DFT results

r²SCAN gives arsenic replacing sulfur (As_S) in ordered HgS0.4Te0.6 in I-4m2 (on 1 of 10 sublattice sites) an a-axis lattice constant of 4.465 Å, a cell parameter along the c axis of 31.66 Å, an average of the 4 shortest interatomic distances from the doping site of 2.577 Å and a per-atom volume change ΔV/V0 of 0.126 %.

r²SCAN gives P substituting for Si in LiScNiSi in F-43m (1 in 8) an a-axis lattice constant of 5.933 Å, an average of the 8 shortest interatomic distances from the doping site of 2.569 Å and a per-atom volume change ΔV/V0 of -0.258 %.

r²SCAN gives barium replacing cesium (Ba_Cs) in As3Cd2CsMg2 in P-4m2 (on 1 of 4 sublattice sites) an a-axis lattice constant of 4.495 Å, a cell parameter along the c axis of 10.57 Å, an average of the 20 shortest interatomic distances from the doping site of 4.115 Å and a per-atom volume change ΔV/V0 of -2.978 %.

r²SCAN predicts that LaNi2Zn5 in Immm has an a-axis lattice constant of 3.895 Å, a b-axis lattice constant of 7.160 Å, a cell parameter along the c axis of 9.326 Å, a volumetric mass density of 7.447 g/cm^3, an average nearest-neighbour interatomic distance of 2.477 Å and a minimum nearest-neighbour distance of 2.374 Å.

PBEsol predicts that zeta-Nb2O5 has an a-axis lattice constant of 12.79 Å, a b-axis lattice constant of 4.887 Å and a cell parameter along the c axis of 5.552 Å. As measured, Nb2O5 (C2/c) has a = 12.73 Å (crystal structure determination, on the paper's own axes).

r²SCAN predicts that gold replacing silver (Au_Ag) (next to 7 Ag and 6 Cu) in Ag5Cu3 in Pmm2 (on 1 of 20 sublattice sites) has an a-axis lattice constant of 2.846 Å, a b-axis lattice constant of 5.755 Å, a cell parameter along the c axis of 7.405 Å, an average of the 13 shortest interatomic distances from the doping site of 2.815 Å and a per-atom volume change ΔV/V0 of 0.068 %.

r²SCAN gives PtRhRu2 in P4mm an a-axis lattice constant of 2.698 Å, a cell parameter along the c axis of 7.715 Å, a volumetric mass density of 14.79 g/cm^3, an average nearest-neighbour interatomic distance of 2.660 Å and a minimum nearest-neighbour distance of 2.630 Å.

r²SCAN predicts that CNbSnTi in P-6m2 has an a-axis lattice constant of 3.178 Å and a cell parameter along the c axis of 13.98 Å.

HSE06 gives cobalt replacing iron (Co_Fe) in double perovskite Ca2FeO6Sb (on 1 of 4 sublattice sites) (remark: not the ground state) an a-axis lattice constant of 5.410 Å, a b-axis lattice constant of 5.542 Å, a cell parameter along the c axis of 9.422 Å, an average of the 6 shortest interatomic distances from the doping site of 2.014 Å and a per-atom volume change ΔV/V0 of -0.231 %.

r²SCAN gives In substituting for Nb in NbO in Pm-3m (1 in 12) an a-axis lattice constant of 4.245 Å, an average of the 4 shortest interatomic distances from the doping site of 2.261 Å and a per-atom volume change ΔV/V0 of 1.968 %.

r²SCAN gives HfNbZn8Zr2 in Cm an a-axis lattice constant of 8.878 Å, a b-axis lattice constant of 5.126 Å and a cell parameter along the c axis of 8.914 Å.

HSE06 predicts that zinc replacing silicon (Zn_Si) (site 1 of 2) in keatite (O2Si) in P43212 (on 1 of 12 sublattice sites) has an a-axis lattice constant of 7.453 Å, a cell parameter along the c axis of 9.364 Å, an average of the 4 shortest interatomic distances from the doping site of 1.913 Å and a per-atom volume change ΔV/V0 of 1.190 %.

r2SCAN+D3(BJ) gives germanium replacing silicon (Ge_Si) in CdI2-type S2Si (on 1 of 9 sublattice sites) an a-axis lattice constant of 3.290 Å, a cell parameter along the c axis of 5.855 Å, an average of the 6 shortest interatomic distances from the doping site of 2.372 Å and a per-atom volume change ΔV/V0 of 1.039 %.

r²SCAN predicts that In substituting for Hg (site 2 of 2) in CuHg2AlS4 in I-4 (1 in 10) has an a-axis lattice constant of 5.660 Å, a cell parameter along the c axis of 10.98 Å, an average of the 4 shortest interatomic distances from the doping site of 2.538 Å and a per-atom volume change ΔV/V0 of 0.824 %.

r²SCAN predicts that GaHfS in P4/nmm has an a-axis lattice constant of 3.560 Å and a cell parameter along the c axis of 8.231 Å.

r²SCAN gives N6TiZr5 in C2/m an a-axis lattice constant of 5.552 Å, a b-axis lattice constant of 9.625 Å and a cell parameter along the c axis of 5.563 Å.

r²SCAN predicts that tin replacing selenium (Sn_Se) in wurtzite CdSe (on 1 of 18 sublattice sites) has an a-axis lattice constant of 4.369 Å, a cell parameter along the c axis of 7.087 Å, an average of the 4 shortest interatomic distances from the doping site of 2.804 Å and a per-atom volume change ΔV/V0 of 1.454 %.

r²SCAN gives S4SeY4 in P-1 an a-axis lattice constant of 3.947 Å, a b-axis lattice constant of 6.888 Å, a cell parameter along the c axis of 8.798 Å, a volumetric mass density of 4.264 g/cm^3, an average nearest-neighbour interatomic distance of 2.722 Å and an average distance d_avg from Se to the 6 nearest atoms of 2.883 Å.

r²SCAN gives Cd substituting for Al in InAl2 in P-3m1 (1 in 18) an a-axis lattice constant of 3.031 Å, a cell parameter along the c axis of 7.440 Å, an average of the 12 shortest interatomic distances from the doping site of 3.068 Å and a per-atom volume change ΔV/V0 of 1.591 %.

r²SCAN predicts that La4O9Sr3 in R3 has an a-axis lattice constant of 6.197 Å and a cell parameter along the c axis of 26.86 Å.

r²SCAN gives bismuth replacing zirconium (Bi_Zr) in Ba2O6TiZr in P4mm (on 1 of 4 sublattice sites) an a-axis lattice constant of 5.789 Å, a cell parameter along the c axis of 4.239 Å, an average of the 6 shortest interatomic distances from the doping site of 2.194 Å and a per-atom volume change ΔV/V0 of 1.834 %.

r²SCAN predicts that gallium replacing indium (Ga_In) in InK2NaSb2 in Cmce (on 1 of 4 sublattice sites) has an a-axis lattice constant of 14.02 Å, a b-axis lattice constant of 16.39 Å, a cell parameter along the c axis of 7.005 Å, an average of the 4 shortest interatomic distances from the doping site of 2.817 Å and a per-atom volume change ΔV/V0 of -1.459 %.

HSE06 predicts that sulfur replacing oxygen (S_O) (site 2 of 6) in B3Ca4LaO10 in Cm (dopant: S, 5%) has an a-axis lattice constant of 8.436 Å, a b-axis lattice constant of 15.83 Å, a cell parameter along the c axis of 3.686 Å, a mean dopant–nearest-neighbour distance of 1.839 Å and a per-atom volume change ΔV/V0 of 3.665 %.

r²SCAN predicts that chromium replacing manganese (Cr_Mn) in C2Ga2MnV3 in P3m1 (on 1 of 4 sublattice sites) has an a-axis lattice constant of 2.926 Å, a cell parameter along the c axis of 12.72 Å, an average of the 3 shortest interatomic distances from the doping site of 1.985 Å and a per-atom volume change ΔV/V0 of 0.527 %.